Simulation summary

* Cs2NaBiCl6 (space group Fm-3m): PBE0 ΔHf -1.73 eV per atom
* TaCl4 (space group C2/m): LAK mean atomic volume 24.9 Å^3/atom; vs expt.: volume = 24.57 Å³/atom (diffraction)
* H-phase Ti2AlC: LAK ΔHf -0.73 eV per atom
* NaCl-type YbSe: HSE06 mean atomic volume 26.5 Å^3/atom; vs expt.: volume = 22.67 Å³/atom (diffraction)
* chalcopyrite AgAlS2 (space group I-42d): optB86b-vdW mean atomic volume 21.2 Å^3/atom; vs expt.: volume = 20.80 Å³/atom (diffraction)
* Rb2Cu2TiS4 (space group P42/mcm), on the r2SCAN structure: an optimally tuned hybrid with spin-orbit coupling theoretical band gap 3.21 eV; vs expt.: band gap = 2.19 eV (optical absorption)
* ScF3 (space group Pm-3m): revPBE length of lattice vector a 4.097 Å; vs expt.: a = 4.011 Å (ReO3 type, 298 K)
* anatase TiO2 (space group I4_1/amd): revTPSS length of lattice vector a 3.800 Å, unit-cell edge length c 9.582 Å; vs expt.: a = 3.785, c = 9.514 Å (anatase)